Simulation summary

Compound, Space group, Case, Theory, Result, observed
PdGeTe, P213, -, r²SCAN, nearest-neighbour bond length d(Pd–Ge) 2.56 angstrom; nearest-neighbour bond length d(Ge–Te) 2.70 angstrom, -
SrMgZn2Ga2, P-3m1, -, r²SCAN, bulk elastic modulus 55 GPa, -
bcc platinum, -, -, r²SCAN, atomic volume 15 Å3/atom, Pt (Fm-3m): volume 15.09 Å³/atom (diffraction)
CaLa3Y2Se6, C2/m, -, r²SCAN+rVV10, single-crystal elastic constant C46 28.6 GPa, -
Ru6Al5As, Immm, -, r²SCAN, nearest-neighbour bond length d(Ru–As) 2.53 angstrom; nearest-neighbour bond length d(Ru–Al) 2.55 angstrom, -
Ag3HBr4, P21, -, r²SCAN+rVV10, hole mass along an axis tilted 6° from [101] 0.89 mₑ; mh* along b 1.1 mₑ; hole mass along an axis tilted 11° from [10−1] 4.1 mₑ, -
CoFeF5, Immm, -, r²SCAN+U shifted to the HSE06 gap, refractive index for 589 nm light polarised parallel to the a-axis 1.58; index of refraction along b at a wavelength of 589 nm 1.57; refractive index n in the crystallographic c direction at λ = 589 nm 1.63, -
La3Ni2Cu2Si4, Immm, -, r²SCAN, shear modulus of elasticity 54.6 GPa; tensile modulus 139 GPa; ν 0.28; ρ_calc 6.17 g/cm3; modulus of hydrostatic compression 103 GPa; universal anisotropy index (5G_V/GR + KV/KR − 6) 0.06, -
Pd12Cu6Sb, R-3, 121Sb Mössbauer spectrum, r²SCAN, Sb isomer shift relative to InSb 2.20 mm/s; quadrupole coupling eQV_zz at the Sb site -1.36 mm/s; EFG tensor eigenvalue Vzz for Sb 3.09 ×10²¹ V/m²; η of the EFG at Sb 0.00, -
Zr7N8, P-1, -, r²SCAN, single-crystal elastic constant C11 429 GPa; single-crystal elastic constant C12 131 GPa; single-crystal elastic constant C13 135 GPa; single-crystal elastic constant C22 449 GPa; single-crystal elastic constant C23 128 GPa; single-crystal elastic constant C33 441 GPa, -
LaPd8Al4, I4/mmm, -, r²SCAN, 5d-projected local density of states at the Fermi level per eV per lanthanum atom 0.67; 4f-projected local density of states at the Fermi level per eV per lanthanum atom 0.062; 4d-projected local density of states at the Fermi level per eV per palladium atom 0.27; 3p-projected local density of states at the Fermi level per eV per aluminum atom 0.48, -
TiAu5Zn4, Pmmm, -, r²SCAN, nearest-neighbour bond length d(Au–Zn) 2.70 angstrom; nearest-neighbour bond length d(Ti–Au) 2.82 angstrom, -